Calculated properties

[DFT (r2SCAN)] Cs2AmF8 (I4/mmm): cell volume per atom = 25 Å^3/atom
[hybrid DFT (HSE06)] PbTaS2 (P6_3/mmc): calculated Eg = 0.0 eV; vs experiment: band gap 0 eV (a metal, no gap)
[DFT (r2SCAN)] NaRhUS3 (Cmcm): calculated energy gap including spin-orbit interaction = 0.00 eV
[DFT (r2SCAN)] Ca2Ni4ZnSb3 (P-4m2), 121Sb Mössbauer spectrum: mean IS (vs. InSb) = 2.04 mm/s